Calculated properties

Measurements on CoF2 (P42/mnm) find a volume of 11.68 Å³/atom (diffraction). When rutile CoF2 is calculated with hybrid DFT (HSE06), the cell volume per atom is 11.8 Å³ per atom.
We ran HSE06+D3 on body-centered orthorhombic BeH2 and found that its bulk modulus K is 30 GPa.
In experiments on LaP (Fm-3m), the volume is 27.18 Å³/atom (diffraction). We ran DFT (LDA) on rock-salt LaP (space group Fm-3m) and found that its cell volume per atom is 26.2 Å³ per atom.
Experiment gives CdIn2Te4 (I-4) a volume of 34.10 Å³/atom (diffraction). We ran DFT (PBE) on defect chalcopyrite CdIn2Te4 (space group I-4) and found that its cell volume per atom is 37.2 Å³ per atom.